Computed values

Formula & Symmetry & System & Method & Remark & Result & expt. \\
\hline
Ho3Mg2Si2P2 & R-3m & - & DFT (r2SCAN) & 4f moments left out & net spin moment 0.00 μB/atom & - \\
tetragonal intermetallic LiZr$_{2}$TcIn$_{2}$ & P4/mmm, No. 123 & - & PBEsol with the coupling to phonons & - & electronic specific heat coefficient γ 17.52 mJ/(mol K²) & - \\
hexagonal potassium tin antimonide KSnSb & P6$_{3}$mc, No. 186 & - & r2SCAN+rVV10 & - & net spin moment 0.00 μB/atom & - \\
trigonal intermetallic Sc$_{2}$TiTc$_{3}$ & P$\bar{3}$m1, No. 164 & - & DFT (PBEsol) & - & ρ 7.61 g/cc; electronic density of states at the Fermi level N(E$_{F}$) 1.14 per eV per atom & - \\
hexagonal ordered K$_{0.5}$Na$_{0.5}$Te & P6$_{3}$/mmc, No. 194 & - & r2SCAN+rVV10 & - & formation energy per atom -0.89 eV/atom & - \\
triclinic CsH$_{3}$P$_{2}$O$_{6}$ & P$\bar{1}$, No. 2 & - & DFT (r2SCAN) & - & volume per atom 14.3 Å³/atom & - \\
AcNiSb & P63/mmc & compare: mixture & PBE against the same mixture & - & ΔE$_{PBE}$ vs. competing-phase mixture 6 meV per atom & - \\
trigonal thallium lanthanum cadmium selenide TlLaCd$_{2}$Se$_{4}$ & P$\bar{3}$m1, No. 164 & - & r2SCAN+rVV10 & - & volume per atom 30.2 Å³/atom & - \\
NaMo6Se8 & R-3 & - & DFT (r2SCAN) & - & volume per atom 21.4 Å³/atom & volume = 20.66 Å³/atom (300 K, diffraction) \\
rhombohedral scandium indium chloride ScInCl$_{6}$ & R3, No. 146 & - & hybrid DFT (HSE06) & - & computed bandgap 4.90 eV & - \\
triclinic C$_{6}$H$_{6}$N$_{4}$ & P$\bar{1}$, No. 2 & - & HSE06+D3 & - & computed bandgap 4.06 eV & - \\
Nd8Ti8O19Se9 & P4/mmm & - & DFT (r2SCAN) & - & formation energy per atom -2.99 eV/atom & - \\
orthorhombic sodium copper sulfide NaCuS & Cmcm, No. 63 & - & r2SCAN+rVV10 & - & computed E$_{P}$ at the smallest direct gap 3.19 eV & - \\
rhombohedral intermetallic Nb$_{2}$V$_{3}$Ga & R$\bar{3}$m, No. 166 & - & DFT (r2SCAN) & - & volume per atom 15.0 Å³/atom & - \\
orthorhombic thallium bismuth bromide Tl$_{2}$BiBr$_{5}$ & Pnma, No. 62 & - & r2SCAN+rVV10 & - & ε(0) 27.2 & - \\
monoclinic zirconium tin fluoride ZrSn$_{6}$F$_{16}$ & C2/c, No. 15 & - & hybrid DFT (HSE06) & - & computed bandgap 5.00 eV & - \\